Simulation summary

hcp Ga by HSE06 → density of states within about 0.2 eV of the Fermi level 0.365 states/eV per atom, mean Fermi velocity 17.30 10⁵ m/s
ZrTiSi (P4/nmm) by HSE06 → density of states within about 0.2 eV of the Fermi level 0.680 states/eV per atom
MoN (P6₃/mmc), +0.75% strain applied along the [0001] axis by HSE06 → density of states within about 0.2 eV of the Fermi level 0.276 states/eV per atom, energy relative to the unstrained cell 1.261 meV/atom, uniaxial stress, positive in tension 5.204 GPa
Sn₂GePb₅ (Cmm2), biaxially strained by +1% in the (001) plane by AM05 → density of states within about 0.2 eV of the Fermi level 0.229 states/eV per atom, energy relative to the unstrained cell 0.870 meV/atom, mean in-plane stress, positive in tension 0.372 GPa
Cd₉Li (P4/mmm), at the lattice parameters of Ag₉Li by GGA-PBEsol → density of states within about 0.2 eV of the Fermi level 0.295 states/eV per atom
HfMo₂N₂ (Immm), at the lattice parameters of HfTi₂N₂ by HSE06 → density of states within about 0.2 eV of the Fermi level 0.302 states/eV per atom
MgScNi4 (F-43m) by HSE06 → density of states within about 0.2 eV of the Fermi level 0.413 states/eV per atom
LaRhSi (P4/nmm) by optPBE-vdW → density of states within about 0.2 eV of the Fermi level 0.956 states/eV per atom
LuOs₂Al₂B (P4/mmm) by AM05+U+SOC → density of states within about 0.2 eV of the Fermi level 0.385 states/eV per atom
Pt₂Cu₃Al₃ (P6̄2m), at the lattice parameters of Ni₂Cu₃Al₃ by LDA → density of states within about 0.2 eV of the Fermi level 0.247 states/eV per atom
Ti₃W (Pm3̄n) by TM → density of states within about 0.2 eV of the Fermi level 2.068 states/eV per atom
LuHBr (R3̄m) by rVV10 → density of states within about 0.2 eV of the Fermi level 0.135 states/eV per atom, shear modulus (Hill average) 18.26 GPa, Young's modulus (Hill average) 47.26 GPa, elastic constant C11 96.91 GPa, elastic constant C12 40.22 GPa, elastic constant C13 13.13 GPa
TaNb₅Fe₂ (I4/mmm) by GGA-PBEsol → density of states within about 0.2 eV of the Fermi level 0.801 states/eV per atom, spin polarisation near the Fermi level 17.53 %, shear modulus (Hill average) 60.88 GPa, Young's modulus (Hill average) 165.8 GPa, elastic constant C11 283.1 GPa, elastic constant C12 179.4 GPa
SrAg₂P (I4̄m2) by GGA-PBEsol → density of states within about 0.2 eV of the Fermi level 0.542 states/eV per atom, mean Fermi velocity 3.784 10⁵ m/s, elastic constant C11 123.6 GPa, elastic constant C12 34.66 GPa, elastic constant C13 35.29 GPa, elastic constant C33 115.5 GPa
NbNi₂Zn₃ (P4/mmm) by r2SCAN+rVV10 → density of states within about 0.2 eV of the Fermi level 0.476 states/eV per atom
MnP-type NiSi (Pnma), uniaxial ε_[001] = -3%, ε⊥ = 0 by HSE06 → density of states within about 0.2 eV of the Fermi level 0.184 states/eV per atom
Sr₂CoAuP₂ (P6̄m2) by HSE06 (remark: doubtful: the run may have ended in a false, metastable or unconverged electronic or spin state) → density of states within about 0.2 eV of the Fermi level 0.243 states/eV per atom, spin polarisation near the Fermi level -85.35 %
SrTaPt (P4/nmm) by WC → density of states within about 0.2 eV of the Fermi level 0.773 states/eV per atom
TiPtNi₂ (Cmcm) by HSE06 → density of states within about 0.2 eV of the Fermi level 0.180 states/eV per atom
NbWS₃Te (P3m1) by optB88-vdW → density of states within about 0.2 eV of the Fermi level 0.552 states/eV per atom
MgHfAu2 (Fm-3m), on the lattice of MgHfPd2 by WC → density of states within about 0.2 eV of the Fermi level 0.462 states/eV per atom, mean Fermi velocity 6.774 10⁵ m/s
Y₂ZrAl₆ (P6/mmm) by GGA-PBEsol → density of states within about 0.2 eV of the Fermi level 0.326 states/eV per atom, shear modulus (Hill average) 70.51 GPa, Young's modulus (Hill average) 168.0 GPa, elastic constant C11 193.5 GPa, elastic constant C12 45.14 GPa, elastic constant C13 55.67 GPa
RhPdNi₂Ge₂ (P4mm) by HSE03 → density of states within about 0.2 eV of the Fermi level 0.285 states/eV per atom
InP (I4/m), at 1 GPa by SOGGA → density of states within about 0.2 eV of the Fermi level 0.376 states/eV per atom
AuCu (Pm-3m) by HSE12s → density of states within about 0.2 eV of the Fermi level 0.227 states/eV per atom
ilmenite (TiFeO₃) by GGA-PBEsol → density of states within about 0.2 eV of the Fermi level 0.392 states/eV per atom, spin polarisation near the Fermi level -100 %, largest spin moment on one atom 3.445 μB; vs experimental value: ordered moment = 4 μB (for Fe, approximate, neutron diffraction)
Ni₂Ge (P6₃/mmc) by LDA → density of states within about 0.2 eV of the Fermi level 0.608 states/eV per atom
PbSi₆C (P3m1) by LDA → density of states within about 0.2 eV of the Fermi level 0.235 states/eV per atom
Sc5Cr (Cmmm) by HSE06 (remark: not the ground state) → density of states within about 0.2 eV of the Fermi level 0.679 states/eV per atom, spin polarisation near the Fermi level 9.49 %, largest spin moment on one atom 3.927 μB
Z phase (NbCrN), +1% strain applied along the [001] axis by HSE06 → density of states within about 0.2 eV of the Fermi level 0.297 states/eV per atom, energy relative to the unstrained cell 1.605 meV/atom, uniaxial stress, positive in tension 4.632 GPa
HfNb2Mo3 (Cmmm), on the lattice of TiNb2Mo3 by HSE06 → density of states within about 0.2 eV of the Fermi level 0.730 states/eV per atom
zinc-blende MnTe by TM (remark: not the ground state) → density of states within about 0.2 eV of the Fermi level 0.350 states/eV per atom, mean Fermi velocity 1.706 10⁵ m/s, spin polarisation near the Fermi level -67.36 %, largest spin moment on one atom 4.365 μB; vs experimental value: MnTe (P63/mmc): ordered moment = 4.35 μB (single crystal, for Mn, single-crystal neutron diffraction at 90 K)